Relaxed structures from a DFT study of CdTe (F-43m) with Br on 1.56% of the Te sites (2.3×10²⁰ cm⁻³); periodic array of neutral dopants, at the undoped r2SCAN+rVV10 lattice

They can include metastable forms, forms that only their symmetry keeps from distorting, and reference structures, such as a clean host or a free molecule. Many lattices were held, and may come from another functional.

A doped cell (1 Br, 64 Cd and 63 Te atoms), relaxed in r2SCAN on the undoped crystal's lattice:
128
Lattice="0 13.0339 13.0339 13.0339 0 13.0339 13.0339 13.0339 0" pbc="T T T"
Cd 3.256 3.256 0.034
Cd 6.518 6.518 0.001
Cd 9.774 9.774 0.001
Cd 13.036 13.036 0.034
Te 1.629 1.629 1.646
Te 4.891 4.891 1.633
Te 8.146 8.146 1.629
Te 11.401 11.401 1.633
Cd 9.774 6.518 3.258
Cd 6.518 9.774 3.258
Te 4.887 1.631 4.888
Te 1.631 4.887 4.888
Te 8.142 4.891 4.884
Te 4.891 8.142 4.884
Te 11.401 8.15 4.884
Te 8.15 11.401 4.884
Te 14.661 11.405 4.888
Te 11.405 14.661 4.888
Cd 9.742 3.256 6.519
Cd 6.517 6.517 6.522
Cd 13.036 6.551 6.519
Cd 3.256 9.742 6.519
Cd 9.775 9.775 6.522
Cd 6.551 13.036 6.519
Cd 13.036 13.036 6.519
Cd 16.291 16.291 6.519
Te 8.129 1.629 8.146
Te 4.887 4.887 8.144
Te 11.413 4.879 8.119
Te 1.629 8.129 8.146
Te 8.146 8.146 8.149
Te 14.663 8.163 8.146
Te 4.879 11.413 8.119
Te 11.405 11.405 8.144
Te 17.921 11.405 8.148
Te 8.163 14.663 8.146
Te 14.663 14.663 8.146
Te 11.405 17.921 8.148
Cd 12.964 3.328 9.845
Cd 9.78 6.512 9.773
Cd 16.29 6.551 9.773
Cd 6.512 9.78 9.773
Cd 13.027 9.784 9.783
Cd 3.328 12.964 9.845
Cd 9.784 13.027 9.783
Cd 16.291 13.036 9.774
Cd 22.775 13.036 9.773
Cd 6.551 16.29 9.773
Cd 13.036 16.291 9.774
Cd 19.543 16.3 9.783
Cd 16.3 19.543 9.783
Cd 13.036 22.775 9.773
Te 11.413 1.602 11.396
Te 8.15 4.887 11.404
Te 14.691 4.879 11.396
Te 11.406 8.142 11.404
Te 4.887 8.15 11.404
Te 17.925 8.15 11.408
Te 1.602 11.413 11.396
Te 8.142 11.406 11.404
Te 14.665 11.405 11.404
Te 21.176 11.401 11.408
Te 4.879 14.691 11.396
Te 11.405 14.665 11.404
Te 17.921 14.661 11.404
Te 8.15 17.925 11.408
Te 14.661 17.921 11.404
Te 11.401 21.176 11.408
Cd 9.78 3.256 13.029
Cd 6.518 6.518 13.035
Cd 13.036 6.512 13.029
Cd 3.256 9.78 13.029
Cd 9.774 9.774 13.035
Cd 16.288 9.775 13.034
Cd 6.512 13.036 13.029
Cd 13.027 13.027 13.026
Cd 19.551 13.038 13.034
Cd 9.775 16.288 13.034
Cd 16.3 16.3 13.026
Cd 13.038 19.551 13.034
Te 14.663 14.663 14.646
Te 11.406 4.887 14.659
Te 8.146 8.146 14.663
Te 14.66 8.146 14.663
Te 4.887 11.406 14.659
Te 11.406 11.406 14.667
Te 17.925 11.401 14.659
Te 8.146 14.66 14.663
Te 21.18 14.666 14.663
Te 11.401 17.925 14.659
Te 17.921 17.921 14.667
Te 14.666 21.18 14.663
Cd 9.774 6.518 16.291
Cd 16.288 6.517 16.292
Cd 6.518 9.774 16.291
Cd 13.036 9.78 16.297
Cd 9.78 13.036 16.297
Cd 16.29 13.036 16.259
Cd 22.809 13.038 16.292
Cd 6.517 16.288 16.292
Cd 13.036 16.29 16.259
Cd 19.546 16.29 16.297
Cd 26.061 16.3 16.301
Cd 16.29 19.546 16.297
Cd 13.038 22.809 16.292
Cd 16.3 26.061 16.301
Te 11.406 8.15 17.922
Te 8.15 11.406 17.922
Te 14.691 11.413 17.93
Te 17.913 14.635 17.93
Te 11.413 14.691 17.93
Te 14.635 17.913 17.93
Te 21.176 17.921 17.922
Te 17.921 21.176 17.922
Cd 12.964 12.964 19.481
Cd 22.817 16.3 19.544
Cd 16.362 16.362 19.481
Cd 26.061 19.543 19.544
Cd 16.3 22.817 19.544
Cd 19.543 26.061 19.544
Cd 9.78 9.78 19.553
Cd 19.546 19.546 19.553
Te 11.413 11.413 21.208
Br 14.663 14.663 21.18
Te 17.913 17.913 21.208
Te 21.18 21.18 21.177
Cd 22.809 19.551 22.805
Cd 19.551 22.809 22.805
